Computed values

PtNi3Si4 (Cmc21), +1.5% shear strain between [100] and [010] / DFT-PBEsol / DOS within ~0.4 eV of E_F 0.285 states/eV per atom / energy relative to the unstrained structure 0.978 meV atom⁻¹ / shearing stress (τ) 1.668 GPa
Ti3VC2P2 (P-6m2), P-6m2 site ordering, fraction of unlike pairs = 20% / DFT-PBEsol / ΔE_f -1.04 eV per atom
NaNi2AlSe4 (I-42m) / DFT-PBEsol / calculated energy gap 0.00 eV
Y3FeIn (Pm-3m) / DFT-HSE06 (remark: doubtful: it includes the strain energy of another functional's geometry) / ΔE_f 0.18 eV per atom
Fe4Pd4Pt5 (I4/m) / SCAN+rVV10 / calculated energy gap 0.00 eV
MgTlAlTe4 (I-4) / PET-OMAD-S (machine-learned potential) / lowest zone-center optical phonon frequency (negative if imaginary) 45.43 1/cm
TaNbAgCo3 (R3m) / DFT (LDA) / calculated energy gap 0.00 eV
SC16 gallium(III) arsenide (Pa-3), (001) in-plane biaxial strain of +0.8% / PET-OMat-S (machine-learned potential) / energy relative to the unstrained structure 1.027 meV atom⁻¹ / mean biaxial stress (tension positive) 0.924 GPa
Ga2Al2NP3 (P3m1) / DFT-HSE06 (remark: doubtful: it includes the strain energy of another functional's geometry) / ΔE_f -0.51 eV per atom
Rh4Cu2In2BC (I4/mmm) / DFT-r2SCAN / a-axis lattice constant 5.774 angstrom / c-axis lattice parameter 8.032 angstrom / theoretical density 9.812 g cm⁻³ / mean nearest-neighbour distance 2.179 angstrom / distance from copper to the closest atom in its first coordination shell 1.977 angstrom / maximum distance from Cu to its first-shell neighbors 2.039 angstrom
In2AlB2N5 (R3m) / DFT-r2SCAN / average volume per atom 10.5 Å3/atom
vanadium digermanide (I4/mmm) / PET-OMAD-S (machine-learned potential) / average volume per atom 14.3 Å3/atom
Sr2CoO3Cl (P4/nmm), ferromagnetic order / r2SCAN+rVV10 (remark: doubtful: the run may have ended in a false, metastable or unconverged electronic or spin state) / average volume per atom 15.2 Å3/atom [observed: Sr2CoO3Cl (P4/nmm): volume 15.57 Å³/atom (diffraction)]
MgCoZn2O6 (R3), at 5 GPa / DFT-PBEsol / largest local magnetic moment (spin contribution) 1.111 μ_B
CdHg3Ge2Si2P8 (C2) / optB86b-vdW (remark: doubtful: it includes the strain energy of another functional's geometry) / ΔE_f 0.04 eV per atom
CoRh4 (I4/m) / DFT-r2SCAN / theoretical density 11.72 g cm⁻³ / mean nearest-neighbour distance 2.631 angstrom / a-axis lattice constant 5.934 angstrom / c-axis lattice parameter 3.787 angstrom / average distance from the Co site to its 12 nearest neighbors 2.655 angstrom